Calculated properties

formula, space group, system, theory, volume [Å³ per atom], experiment
BaAg2Sn2, I4/mmm, +1.5% biaxial strain in the (100) plane, HISS, 27.6, unstrained BaAg2Sn2 (I4/mmm): volume 26.26 Å³/atom (diffraction)
Ba5SrZn2, I4/mmm, -, PBEsol, 43.9, -